Crystal & Symmetry & System & Theory & Remark & Result & expt. \\
\hline
triuranium silicide & I4/mmm, No. 139 & - & DFT-PBEsol & - & net magnetic moment μ 0.00 Bohr magnetons per atom & - \\
VSrO₃F & Pnma, No. 62 & - & r2SCAN+rVV10 & - & computed Eg^dir 3.29 eV & - \\
indium tin antimonide (InSn₃Sb) & C2/m, No. 12 & - & r2SCAN+rVV10 & - & shear modulus 23 GPa; elastic modulus 58 GPa & - \\
barium calcium phosphide (BaCa₂P₂) & P-3m1, No. 164 & - & r2SCAN+rVV10 & - & density 3.04 g/cm^3; energy relative to competing phases -37 meV per atom; cohesive energy 4.11 eV per atom & - \\
KNaTc2O6 & Fm-3m & - & DFT-r2SCAN & - & density 5.15 g/cm^3; energy relative to competing phases 23 meV per atom; cohesive energy 4.93 eV per atom; density of states at the Fermi energy 0.43 per eV per atom & - \\
HfAl3Si & P4/nmm & - & DFT-r2SCAN & - & formation energy from the elements -0.22 eV per atom & - \\
VCs₈As₁₄O₃F & P1, No. 1 & - & r2SCAN+rVV10 & - & shear modulus 4 GPa; elastic modulus 11 GPa & - \\
Ta2NbO8 & C2 & - & DFT-r2SCAN & - & net magnetic moment μ 0.00 Bohr magnetons per atom & - \\
osmium niobium oxide (OsNbO₄) & P2₁2₁2, No. 18 & - & DFT-r2SCAN & - & cell volume per atom 11.0 A^3/atom & - \\
strontium ruthenium oxide (Sr₁₁Ru₁₀O₃₃) & P-1, No. 2 & - & r2SCAN, by a search for non-collinear orders & - & net magnetic moment (non-collinear calculation) 0.00 μB per formula unit & - \\
pentatitanium trisilicide & I4/mcm, No. 140 & - & the RPA on the bulk modulus (on r2SCAN's orbitals) & - & RPA bulk modulus 143 GPa & Ti5Si3 (P63/mcm): bulk modulus = 140 GPa (single crystal, Hill average of elastic constants measured by resonance) \\
germanium diselenide & P4₂/nmc, No. 137 & - & r2SCAN+rVV10 & - & computed Eg^dir 0.67 eV & GeSe2 (P21/c): band gap = 2.5 eV (crystalline) \\
nickel zirconium oxide (Ni₃ZrO₅) & P-1, No. 2 & - & r2SCAN+U & - & cell volume per atom 10.1 A^3/atom & - \\
NdPd2Sn & Pnma & no spin & r2SCAN+rVV10 & - & cell volume per atom 20.4 A^3/atom & - \\
manganese boride (Mn₇B₃) & P6₃mc, No. 186 & - & DFT-r2SCAN & - & bulk modulus B0 107 GPa & - \\
ScGaAl2O6 & R3 & - & DFT-r2SCAN & - & bulk modulus B0 224 GPa & - \\
WBO₄ & I4₁/a, No. 88 & - & r2SCAN+U & - & shear modulus 186 GPa; elastic modulus 477 GPa & - \\
indium tin oxide (In₂SnO₅) & C2/c, No. 15 & NM calculation & DFT-r2SCAN & - & formation energy from the elements -1.82 eV per atom & - \\
LaSmTh2O6 & R-3m & - & r2SCAN0 & 4f levels left out & computed band gap 0.00 eV & - \\
cesium beryllium vanadium sulfide (CsBeVS₃) & Cmcm, No. 63 & - & DFT-HSE06 & - & net magnetic moment μ 0.00 Bohr magnetons per atom & - \\
nickel cobalt ruthenium oxide (NiCoRuO₄) & Imma, No. 74 & - & r2SCAN+U & - & formation energy from the elements -1.25 eV per atom & - \\
hafnium aluminum phosphide (Hf₆AlP₂) & P-62c, No. 190 & - & r2SCAN+rVV10 & - & computed band gap 0.00 eV & - \\
AlPO4 & I-4 & - & DFT-r2SCAN & - & formation energy from the elements -2.85 eV per atom & AlPO4 (phase not stated): formation enthalpy = -1733.8 kJ/mol, or -2.9949 eV/atom (single crystal, 298 K) \\
YZn2MoO6 & Pc & - & DFT-r2SCAN & - & cell volume per atom 12.1 A^3/atom & - \\
scandium titanium nitride (ScTiN₂) & P4/mmm, No. 123 & - & DFT-r2SCAN & - & bulk modulus B0 251 GPa & - \\
Co2Rh3 & P-3m1 & double counting: fixed, bands: r2scan, kelvin: 600 & r2SCAN+DMFT at 600 K with a fixed double counting, paramagnetic & - & paramagnetic DMFT band gap 0.0 eV; max. long-lived local moment mz (DMFT, PM phase) 0.73 Bohr magnetons; largest equal-time local moment along one axis in DMFT 1.63 Bohr magnetons & - \\
potassium lanthanum silicide (KLaSi) & P-1, No. 2 & - & DFT-r2SCAN & - & density 2.76 g/cm^3; energy relative to competing phases 42 meV per atom; cohesive energy 3.65 eV per atom; density of states at the Fermi energy 0.54 per eV per atom & - \\
magnesium molybdenum nitride (Mg₃MoN₄) & Pmmn, No. 59 & - & DFT-r2SCAN & - & computed band gap 0.00 eV & - \\
Ni₂WAl intermetallic & P-1, No. 2 & - & DFT-r2SCAN & - & formation energy from the elements -0.31 eV per atom & - \\
iron(II) oxide & P4₂/mmc, No. 131 & - & r2SCAN+U & - & largest altermagnetic band splitting 1.97 eV; mean altermagnetic spin-splitting energy ⟨ΔE⟩ 0.614 eV; energy of the lowest non-altermagnetic order relative to the lowest altermagnetic order 3.3 meV per magnetic atom & - \\
silver metagermanate & Cmc2₁, No. 36 & - & DFT-r2SCAN & - & cell volume per atom 14.3 A^3/atom & - \\
Ru2IrO5 & Pmn21 & - & DFT-r2SCAN & - & net magnetic moment μ 0.00 Bohr magnetons per atom & - \\